Computed values

When Ga3AlN4 in Cm is calculated with PBE, the lattice constant a is 11.77 Å, the lattice constant b is 3.196 Å, the lattice constant c is 5.532 Å, the density is 5.284 g/cm³, the mean distance to the nearest neighbour is 1.936 Å and the β of the conventional cell is 118.0 °. When K2NaGaP2 in Ibam (+3% uniaxial strain along [010]) is calculated with PBE, the lattice constant a is 6.584 Å, the lattice constant b is 15.07 Å, the lattice constant c is 6.397 Å, the density is 2.437 g/cm³, the mean distance to the nearest neighbour is 2.804 Å and the shortest distance from P to its first shell of neighbours is 2.485 Å. Experiment gives K2NaGaP2 (Ibam) a = 6.613, b = 14.49, c = 6.401 Å (diffraction, on the paper's own axes). Experiment gives unstrained K2NaGaP2 (orthorhombic, Ibam) a density of 2.521 g/cm³ (X-ray density). We ran LDA on Sc3AlIn2N6 in C2/m and found that its lattice constant a is 9.954 Å, its lattice constant b is 4.442 Å, its lattice constant c is 6.289 Å, its density is 5.997 g/cm³, its mean distance to the nearest neighbour is 2.151 Å and its β of the conventional cell is 108.7 °. When HgZn2SeTe2 in P3m1 is calculated with PBEsol, the lattice constant a is 4.292 Å, the lattice constant c is 10.59 Å, the density is 6.543 g/cm³, the mean distance to the nearest neighbour is 2.578 Å, the shortest distance from Te to its first shell of neighbours is 2.623 Å and the longest distance from Te to its first shell of neighbours is 2.763 Å. We ran PBE+U on Y3FeO6 in Cmc21 and found that its lattice constant a is 8.895 Å, its lattice constant b is 11.16 Å and its lattice constant c is 5.470 Å. We ran rev-vdW-DF2 on a sheet of GeSb2Se2Te2 and found that its lattice constant a is 4.117 Å, its mean distance to the nearest neighbour is 2.896 Å and its height between the outermost atoms is 10.80 Å. When Be15Gd6Pd8 in Fm-3m is calculated with PBE+U, the lattice constant a is 11.94 Å. We ran PBE on a 2D sheet of Cu2Sb2Se5 and found that its lattice constant a is 3.892 Å, its mean distance to the nearest neighbour is 2.689 Å, its height between the outermost atoms is 12.60 Å, its shortest distance from Cu to its first shell of neighbours is 2.610 Å and its longest distance from Cu to its first shell of neighbours is 2.660 Å.